## rock-salt europium telluride
LAK results
magnetization M: 3.50 Bohr magnetons per atom

## zirconium triselenide (ZrSe<sub>3</sub>) (P2<sub>1</sub>/m), on the r2SCAN+rVV10 structure
QSGW results
theoretical min. direct gap: 1.76 eV

## wurtzite cadmium selenide (P6<sub>3</sub>mc)
r2SCAN meta-GGA results
ΔE<sub>f</sub>: -0.76 eV per atom
experiment: formation enthalpy -32.6 kcal/mol (300 K)

## beta-iron monoboride (Pnma)
MACE-MPA-0 (a learned potential that was trained on PBE), at its own relaxed structure and not DFT's results
ΔE<sub>f</sub>: -0.39 eV per atom
experiment: formation enthalpy -17 kcal/mol (298 K)

## tellurium tetrachloride (TeCl<sub>4</sub>) (C2/c)
HSE06+D3 results
theoretical VBM–CBM gap: 3.88 eV

## Sr<sub>3</sub>Cr<sub>2</sub>O<sub>8</sub> (R-3m)
HSEsol results
ΔE<sub>f</sub>: -2.52 eV per atom

## RbCoF3 (Pm-3m)
optB88-vdW results
remark: the highest polar mode's
TO phonon frequency at Γ: 367 cm⁻¹

## potassium trihydrogen selenite (KH<sub>3</sub>Se<sub>2</sub>O<sub>6</sub>) (Pbcn), on the r2SCAN+rVV10 structure
HSE06 hybrid DFT results
theoretical VBM–CBM gap: 6.08 eV
experiment: optical gap 4.88 eV (single crystal, 293 K, optical absorption edge)

## perovskite strontium germanate
DFT (PBE) results
ΔE<sub>f</sub>: -2.16 eV per atom

## cubic triniobium tin
HSE06, corrected for spin-orbit coupling results
ΔE<sub>f</sub>: -0.27 eV per atom
experiment: NbSn0.3333 (alloy, Pm-3n): formation enthalpy -0.1678 eV/atom (298 K, Knudsen effusion mass spectrometry at high temperature)

## CsOs<sub>2</sub>O<sub>6</sub> (Fd-3m)
r2SCAN+D3 results
ΔE<sub>f</sub>: -1.37 eV per atom

## hexagonal CrH (P63/mmc)
r2SCAN meta-GGA results
ΔE<sub>f</sub>: 0.04 eV per atom
experiment: formation enthalpy -6 kJ/mol (298 to 423 K)

## tetragonal sodium thiophosphate
RPBE results
remark: the highest polar mode's
TO phonon frequency at Γ: 533 cm⁻¹

## orthorhombic perovskite thulium orthoferrite
HSE06+D3 results
remark: in its own antiferromagnetic order; 4f moments left out
magnetization M: 0.00 Bohr magnetons per atom

## Cs<sub>2</sub>CdGe<sub>3</sub>S<sub>8</sub> (P2<sub>1</sub>2<sub>1</sub>2<sub>1</sub>)
DFT (PBE) results
ΔE<sub>f</sub>: -0.72 eV per atom

## 2H-tin disulfide
vdW-DF3-opt2 results
ΔE<sub>f</sub>: -0.44 eV per atom
experiment: formation enthalpy -154 kJ/mol (298 K)

## olivine-type beryllium aluminate
revTPSS results
theoretical VBM–CBM gap: 6.36 eV
experiment: band gap 9.0 eV (single crystal, 300 K, estimate from VUV reflection and luminescence excitation spectra)

## cubic SrF2 (Fm-3m)
PBE0 results
Debye temperature: 374 K
experiment: Debye temperature 374.7 K (fluorite, 298 K, from elastic constants, Hill average of single-crystal constants, ultrasonic pulse)

## KAg<sub>2</sub>SbS<sub>3</sub> (P-1), on the r2SCAN structure
HLE17 results
theoretical VBM–CBM gap: 2.24 eV

## LaAuSb<sub>2</sub> (P4/nmm)
revPBE+D3 results
ΔE<sub>f</sub>: -0.81 eV per atom

## Na2Mg(CO3)2 (R-3)
AM05 results
theoretical min. direct gap: 4.58 eV

## Sc<sub>5</sub>Ga<sub>3</sub> (P6<sub>3</sub>/mcm)
LAK results
lattice parameter a: 8.167 angstrom
c-axis length: 5.967 angstrom
experiment: a = 8.067, c = 6.036 Å (Si3Mn5 type)

## L12 ScAl3 (Pm-3m)
DFT (PBEsol) results
orientation-averaged shear modulus G: 75.2 GPa
polycrystalline Young's modulus E: 177 GPa
isotropic Poisson ratio ν: 0.179
single-crystal elastic constant C11: 190 GPa
single-crystal elastic constant C12: 43.1 GPa
single-crystal elastic constant C13: 43.1 GPa
experiment: shear modulus 68 GPa (L1_2, 298 K), Young's modulus 166 GPa (L1_2, 298 K), Poisson's ratio 0.22 (L1_2, 298 K)

## CePO4 (P21/c)
AM05 results
magnetization M: 0.17 Bohr magnetons per atom